crystal  system  theory  volume [Å³ per atom]  measured
rhombohedral zinc indium sulfide  +1.5% biaxial strain in the (0001) plane  LDA  22.0  unstrained ZnIn2S4 (R3m): volume 22.65 Å³/atom (diffraction)